La1 O5 Si1 Tm1 (C2/c) by r2SCAN → volume 14.0 Å³ per atom
K3 O14 V5 (P31m) by r2SCAN → volume 14.9 Å³ per atom [measured: volume 14.72 Å³/atom (100 K, diffraction)]
Cu6 Rb1 Sb2 (R-3m) by r2SCAN → volume 21.4 Å³ per atom
Os1 Ta2 (P4/nmm) by r2SCAN → volume 16.7 Å³ per atom
Cu1 Sn3 Zr5 (P63/mcm) by r2SCAN → volume 21.1 Å³ per atom
As1 O5 V1 (C2) by r2SCAN+rVV10 → volume 11.5 Å³ per atom [measured: As1 O5 V1 (P21/c): volume 11.92 Å³/atom (298 K, diffraction)]
Br5 K1 Sr2 (I4/mcm) by r2SCAN → volume 32.4 Å³ per atom
Ca4Bi2Te (Cc) by r2SCAN+rVV10 → volume 31.1 Å³ per atom